Crystal  Space group  System  experimental value  Functional  Remark  Result
BeAg2SnSe4 (1 0 0) surface  I-4, #82  slab thickness = 14.7 Å  -  PET-OMat-S (machine-learned potential)  -  surface formation energy 0.55 J m-2
InGaTe3 (1 0 0) surface  C2, #5  slab thickness = 6.4 Å  -  PBEsol  -  surface formation energy 0.23 J m-2
Ti2Ni9Zn  P4/mmm, #123  neutral antisite Ni on the Zn sublattice, 48-site supercell  -  PBEsol  -  spin polarisation near the Fermi level -21.97 %
Rh2Zn4GeSi  P-6m2, #187  neutral Ge interstitial, pure-element reservoirs, 32-atom supercell  -  r2SCAN-L  doubtful: it includes the strain energy of another functional's geometry  formation enthalpy 2.23 eV
LiSb3O8  P21/c, #14  Mg atom occupying a Li lattice site, 1 out of 4  -  r2SCAN+D3(BJ)-ATM  -  substitution energy -1.35 eV
Ga7AsSb6  Imm2, #44  S atom occupying a Sb lattice site (site 3 of 3), 1 out of 12  -  HSE06  -  calculated widest DOS gap near the Fermi level EF 0.277 eV; calculated electronic gap between occupied and empty levels 0.000 eV
NaTl2CrCl6 (10-10) surface  P-3m1, #164  slab thickness = 17.9 Å  -  PBEsol  -  electron affinity 4.09 eV
Y2ScAlO6  R-3  -  -  PBEsol  -  orientationally averaged effective hole mass (harmonic average) 0.974 m_e; Hill-averaged shear modulus GH 79.84 GPa; modulus of elasticity (Hill average) 204.5 GPa; elastic modulus C11 337.6 GPa; elastic modulus C12 139.1 GPa
ZnV2O6 (zinc metavanadate)  Amm2, #38  neutral antisite Zn on the vanadium sublattice (7-fold site), 36-site supercell  -  r2SCAN  -  largest host-atom relaxation distance 0.392 Å
V7Si  I4/mmm  (100) surface, 8.4 Å film  -  r2SCAN  -  average distance from each atom to its closest neighbor 2.463 Å; vertical distance between the film's topmost and bottommost nuclei 6.327 Å; closest atom–atom distance 2.410 Å
RbLiBr2 (1 0 0) surface  Immm, #71  slab thickness = 10.7 Å  -  optB88-vdW  doubtful: it includes the strain energy of another functional's geometry  surface formation energy 0.35 J m-2
InTeS (1 0 0) surface  Cmcm, #63  slab thickness = 7.8 Å  -  HSE06  doubtful  average DOS within approximately ±0.2 eV of the Fermi level 0.267 states/eV per atom
SrRuAlO6  P312, #149  -  -  PBEsol  -  average DOS within approximately ±0.2 eV of the Fermi level 0.430 states/eV per atom; spin polarisation near the Fermi level 43.70 %; Hill-averaged shear modulus GH 39.77 GPa; modulus of elasticity (Hill average) 105.4 GPa; elastic modulus C11 205.2 GPa; elastic modulus C12 105.2 GPa
GdScO3  P21/m  (010) surface, 7.7 Å film  -  PBEsol  -  E_vac − E_VBM 4.76 eV
BaTlSb (10-10) surface  P63mc, #186  slab thickness = 4.2 Å  -  HSE06  -  calculated Eg 0.94 eV
CuRh2O4  Fd-3m, #227  S atom occupying an O lattice site, 1 out of 16  -  r2SCAN  doubtful: the cells may differ in a second way, such as a distortion that only some of them made, so their differences needn't come from the stated change  substitution energy 1.06 eV
KLi2As  R-3m, #166  Se atom occupying an As lattice site, 1 out of 16  -  PET-OMat-S (machine-learned potential)  -  substitution energy -1.01 eV
ZnSbI  C2/c  In substituting for Zn, 1 in 10  -  r2SCAN+rVV10  doubtful  substitution energy 0.98 eV
Hf4S5Se2Te  Cm, #8  neutral Hf vacancy defect (next to 3 S, 1 Se and 2 Te), pure-element reservoirs, 24-atom supercell  -  rVV10  doubtful: the cell, or its vacuum, may be too small for this result  formation enthalpy 4.67 eV
Cd2Zn3SSe4  C2, #5  -  -  PBEsol  -  cell volume per atom 23.8 Å³ per atom
Ba3SnCl2 (0 0 1) surface  Immm, #71  slab thickness = 13.7 Å  -  LDA  -  electron affinity 0.98 eV
Pd7InSb2  I4/mmm, #139  neutral Sb vacancy defect, pure-element reservoirs, 30-atom supercell  -  optB88-vdW  doubtful: it includes the strain energy of another functional's geometry  formation enthalpy 2.07 eV
C54 RuAl2  -  Te atom occupying a Ru lattice site, 1 out of 8  undoped RuAl2 (Fddd): band gap = 0.3 eV (polycrystal, 95% dense, Arrhenius fit of resistivity above 500 K)  PBE0  -  calculated widest DOS gap near the Fermi level EF 1.002 eV; calculated electronic gap between occupied and empty levels 1.002 eV
BaSF (1 0 0) surface  C2/m, #12  slab thickness = 8.8 Å  -  HSE12s  -  E_vac − E_VBM 3.80 eV